Computed values

We ran DFT-PBEsol on V₃TiO₈ (space group Pmmm, no. 47) and found that its heat of formation is -2.62 eV atom⁻¹.

We ran WC on chalcopyrite AgGaS2 (space group I-42d) and found that its atomic volume is 21.3 Å³ per atom. When it is measured, the volume is 21.30 Å³/atom (diffraction).

We ran PBE+U on CrRbCsF₆ (space group Cmcm, no. 63) and found that its largest local spin magnetic moment μ_spin is 2.010 Bohr magnetons.

When Sr₂OCl₂ (space group Cmmm, no. 65) (under 1.5 GPa pressure) is calculated with DFT-PBE, the electron effective mass m* is 0.61 m₀.

When TiSi (space group Cmmm, no. 65) (biaxial ε∥ = +1.5%, (001) plane) is calculated with DFT-r2SCAN (remark: without LO-TO splitting), the maximum zone-center phonon frequency (no LO-TO splitting) is 362 1/cm.

When Ni is calculated with r²SCAN+rVV10, the atomic volume is 10.4 Å³ per atom. In the lab, it shows a volume of 10.94 Å³/atom (293 K, diffraction).

We ran PBEsol0 on ZnHg₂CdS₄ (space group Cm, no. 8) and found that its calculated min. direct gap is 1.869 eV.

We ran DFT-PBE on anatase-type SnO₂ (space group I4₁/amd, no. 141) and found that its atomic volume is 14.2 Å³ per atom. When SnO2 (P42/mnm) is measured, the volume is 11.92 Å³/atom (diffraction).

When MnGeN₂ (space group P3m1, no. 156) (biaxial ε∥ = +2%, (0001) plane) is calculated with HSEsol (remark: not the ground state), the calculated E_gap is 0.00 eV. When unstrained MnGeN2 (Pna21) is measured, the band gap is 2.5 eV (powder, diffuse reflectance).

We ran DFT-PBE on CoMgO₃ (space group R3̄, no. 148) and found that its GH is 82.53 GPa, its isotropic Young's modulus in the Voigt–Reuss–Hill (VRH) scheme is 212.8 GPa, its single-crystal elastic constant C11 is 305.5 GPa, its single-crystal elastic constant C12 is 135.6 GPa, its single-crystal elastic constant C13 is 98.23 GPa and its single-crystal elastic constant C33 is 252.7 GPa.

When SnZnN₂ (space group R3̄m, no. 166) (constrained to the ZnGeN₂ lattice) is calculated with PET-OMAD-S+D3(BJ) (machine-learned potential) (remark: without LO-TO splitting), the maximum zone-center phonon frequency (no LO-TO splitting) is 693 1/cm.

When NbSi (space group Cmmm) is calculated with DFT-r2SCAN, the K0 is 172 GPa.

We ran DFT-PBEsol on Ni₆Pt₂GeSi₇ (space group Pm, no. 6) ((001) plane strained biaxially by -3%, remaining dimensions unchanged) and found that its calculated E_gap is 0.00 eV.

When Al₂CoLa₃O₉ (space group P4/mmm, no. 123) is calculated with DFT-PBEsol, the atomic volume is 10.7 Å³ per atom.

We ran DFT-PBEsol on Sc5InN6 (space group P2/m) (+2.4% biaxial strain in the (001) plane, other dimensions held) and found that its electron effective mass m* is 0.27 m₀.

When HfTe₂ (space group P3̄m1, no. 164) (biaxial ε∥ = -2%, (0001) plane) is calculated with PBE+D3(BJ), the atomic volume is 27.8 Å³ per atom.

When Si3GeSn2 (space group I-4m2) (at 3 GPa) is calculated with DFT-PBE, the calculated E_gap is 0.29 eV.

We ran DFT-PBE on WRb₂O₄ (space group Fd3̄m, no. 227) and found that its atomic volume is 20.5 Å³ per atom. In the lab, WRb2O4 (C2/m) shows a volume of 20.38 Å³/atom (diffraction).

We ran GW (G0W0@PBE) on MgKF₃ fluoroperovskite (biaxial ε∥ = -1%, (110) plane) and found that its calculated min. direct gap is 11.46 eV.

We ran PET-OMAD-S (machine-learned potential) on MoHfN₂ (space group Pnnm, no. 58) (+0.5% uniaxial strain parallel to [010]) and found that its strain energy Es is 0.461 meV atom⁻¹ and its uniaxial stress (tension positive) is 2.740 GPa.

When PdCo₁₀Fe₃ (space group P3m1, no. 156) is calculated with SevenNet-l3i5 (machine-learned potential), the atomic volume is 10.8 Å³ per atom.

When PtSO (space group R3m, no. 160) (constrained to the NiSO lattice) is calculated with PBE+D3(BJ), the lowest optical phonon frequency at Γ (imaginary shown as negative) is 364.1 1/cm.

We ran GW (G0W0@PBE) on ordered W₀.₂₅Mo₀.₇₅S₂ (space group Pmm2, no. 25) (+5.4% [100]/[010] shear strain) and found that its calculated min. direct gap is 1.829 eV.

We ran DFT-PBEsol on L12 Pt₃Mn (space group Pm3̄m, no. 221) and found that its length of lattice vector a is 3.872 Å, its density is 18.31 g/cm^3 and its nearest-neighbor distance averaged over all atoms is 2.738 Å. As measured, it has a = 3.897 Å (diffraction).

When NbTaCs₂O₆ (space group Pmm2, no. 25) is calculated with DFT-PBE, the static dielectric constant κ is 27.8.

When ordered Sn₀.₇₅Ge₀.₂₅ (space group P4̄m2, no. 115) (biaxial ε∥ = -2.4%, (001) plane) is calculated with PW91, the N(E) within ~0.2 eV of EF is 0.091 states/eV per atom, the strain energy Es is 8.134 meV atom⁻¹ and the ⟨σ∥⟩ (tension positive) is -1.674 GPa.

When GeSi₂O₆ (space group C2, no. 5) (biaxial ε∥ = +1.6%, (100) plane) is calculated with HSE06@PBE, the calculated min. direct gap is 6.847 eV.

When MgZnAs2O7 (space group C2) (C2 order with 33% unlike pairs) is calculated with PBE+D4 (remark: doubtful: it includes the strain energy of another functional's geometry), the heat of formation is -1.62 eV atom⁻¹.

When AuScBr4 (space group C2/m) is calculated with r²SCAN+rVV10, the calculated min. direct gap is 1.006 eV.

When ordered Hg₀.₅Cd₀.₅S (space group P6₃mc, no. 186) (+0.75% [0001]/[112̄0] shear strain) is calculated with DFT (LDA) (remark: doubtful: the gap is so narrow that the bands may be crossed or inverted), the calculated min. direct gap is 0.024 eV.

We ran DFT-PBEsol on LuLaO₃ (space group P3m1, no. 156) and found that its single-crystal elastic constant C33 is 158.7 GPa, its single-crystal elastic constant C44 is 73.47 GPa, its Poisson's ratio (Voigt–Reuss–Hill average) is 0.397, its aggregate compressional wave velocity VP is 4.565 km/s, its vt (polycrystal) is 1.885 km/s and its θD from the mean sound velocity is 262.8 K.

We ran DFT-PBE on B2 AlCo (biaxial ε∥ = -1%, (001) plane) and found that its N(E) within ~0.2 eV of EF is 0.427 states/eV per atom, its avg. Fermi velocity vF is 2.866 10⁵ m/s, its strain energy Es is 2.444 meV atom⁻¹ and its ⟨σ∥⟩ (tension positive) is -3.062 GPa.